DFT results

DFT (PBE) predicts that In₂PSb (112̄0) (space group #156) (slab thickness = 4.4 Å) has a γ_surf of 0.3 J m-2. DFT (r2SCAN) predicts that a (001) film of HfZrSi2 (about 12 Å thick (on the ordered crystal's own axes)) has an electron work function of 3.1 eV. PET-OMat-S+D3(BJ) (machine-learned potential) gives bromine incorporated on the sulfur sublattice (BrS) (next to 3 Sn) in S₂Se₂SnZr (space group #156) (substituted fraction x = 1/8) a substitution energy of -0.3 eV. DFT (PBEsol) predicts that Mn₂NdSi₂ (space group #139) has a net magnetic moment μ of 1.3 μB per atom. In experiments on it, the saturation moment per atom is 1.03 μB (ThCr2Si2 type, powder, 4.2 K, at 20 kOe, Faraday method). DFT (PBEsol) predicts that ScIn3O6 (space group R3) (remark: doubtful) has a hole effective mass (harmonic mean over directions) of 1.998 m_0. DFT (r2SCAN) predicts that the (11-20) surface of Pb5S4Se (space group R-3m) (8.4 Å film) has an ionisation energy of 4.8 eV. r²SCAN+D4 predicts that AuI₄Li (space group #14) has a computed largest energy gap near the Fermi level of 2.017 eV and a computed HOMO-LUMO gap of 0.642 eV. PET-OMAD-S (machine-learned potential) gives Sn2GeSi (space group P3m1) a B_0 of 51 GPa. DFT (r2SCAN) gives a neutral Li interstitial in alpha-B (space group R-3m) (48-atom cell, from the pure elements) an E_f of 0.7 eV. PBE+D3(BJ) predicts that Sb substituting for Nb in TaNbS2Se2 (space group P-6m2) (1 in 4) has a substitution energy of 3.9 eV. PET-OMat-S (machine-learned potential) predicts that CrCsS₂ (112̄0) (space group #166) (slab thickness = 5.5 Å) has a γ_surf of 0.2 J m-2. DFT (PBEsol) gives AlBMo MAB phase (space group #63) a mean atomic volume of 11 Å³/atom. In experiments on it, the volume is 11.61 Å³/atom (diffraction). DFT-LDA predicts that neutral interstitial hydrogen (Hᵢ) in GeS₂ (space group #72) (in-plane strain: -2.4% biaxial, plane: (001), cell size: 36 atoms, μ_Ge at the Ge-rich limit) (remark: doubtful: it includes the strain energy of another functional's geometry) has an E_f of 0.8 eV. PBE0@PBE gives Br₂F₂LiSb (100) (space group #31) (slab thickness = 3.9 Å) a computed min. direct gap of 4.841 eV. PBE+D3(BJ) predicts that HfNbS₆Zr (space group #8) has a mean atomic volume of 20 Å³/atom. PBE+D3(BJ) predicts that SeTeW (space group #160) has a mean atomic volume of 22 Å³/atom. RPBE gives AlN₃Sc₂ (001) (space group #139) (slab thickness = 6.5 Å) an E_vac − E_CBM of 1.8 eV. r²SCAN+D3(BJ) gives an atomically thin sheet of HfSSe (space group #12) (2 monolayers) an E_vac − E_CBM of 5.1 eV. hybrid DFT (HSE06) predicts that O₄TiZr (space group #13) has a computed min. direct gap of 4.459 eV. Measurements on O4TiZr (alloy, Pbcn) find a band gap of 3.65 eV (diffuse reflectance at room temperature). DFT (r2SCAN) predicts that a (100) film of Pd2InSb (about 8 Å thick (on the ordered crystal's own axes), with Au for the outermost In) has an electron work function of 5.0 eV. DFT-LDA predicts that Mg₄O₈SiSn (space group #216) has a computed bandgap of 3.5 eV. DFT (r2SCAN) gives barium incorporated on the potassium sublattice (BaK) in KNbO₃ (space group #99) (substituted fraction x = 1/8) a unit-cell parameter a of 4.010 Å, a lattice constant c of 4.010 Å, an average distance from the impurity site to the 12 nearest atoms of 2.818 Å and a relative change in volume per atom of -0.651 %. DFT (r2SCAN) gives Cr3Si-type Nb₃Si a B_0 of 190 GPa. DFT (r2SCAN) gives Mg₃S₂Se₃TeZn₃ (space group #6) a conduction-band effective mass of 0.19 m_0. PET-OMat-S+D3(BJ) (machine-learned potential) gives AlInN₈Sc₆ (space group #6) a polycrystalline shear wave velocity of 5.337 km s⁻¹ and a Debye temperature Θ_D from the average sound velocity of 789.2 K. DFT (r2SCAN) gives HfSi₄TiZr₂ (space group #6) a unit-cell parameter a of 5.224 Å, a b-axis lattice constant of 3.748 Å and a lattice constant c of 6.865 Å. DFT (PBE) predicts that B1 InN (001) (slab thickness = 13.9 Å) (remark: doubtful) has a mean density of states in a window of roughly ±0.2 eV centred on E_F of 0.045 states/eV per atom. DFT (PBEsol) gives a neutral iron vacancy (VFe) in B₂Co₂FeNi (space group #8) (pure-element reservoirs, 36-atom supercell) an E_f of 1.8 eV. HSE03 predicts that an atomically thin sheet of Br₃Cl₂FV₂ has a computed bandgap of 2.2 eV. HSE06@PBE predicts that a (101̄0) slab of bromellite (BeO) (slab thickness = 9.3 Å) has an E_vac − E_CBM of 1.1 eV. In experiments on BeO (P63mc), the electron affinity is 1.5 eV. DFT (PBE) gives a (010) surface slab of NiPtSi₂ (thickness: approx. 12 Å, indexing: ordered cell) a unit-cell parameter a of 3.478 Å, a b-axis lattice constant of 5.407 Å, a nearest-neighbor distance averaged over all atoms of 2.336 Å and a thickness d from the bottommost to the topmost atom of 10.42 Å. revPBE predicts that the (101) surface of LaBiOSe2 (space group P4/nmm) (7.9 Å film) has an E_vac − E_CBM of 4.0 eV.